How well do first-principles methods describe C9H10ClNO3 (Cc)?

Volume. Calculations give 9.23 Å³/atom with r²SCAN+rVV10. In the lab it is 9.85 Å³/atom (293 K, diffraction).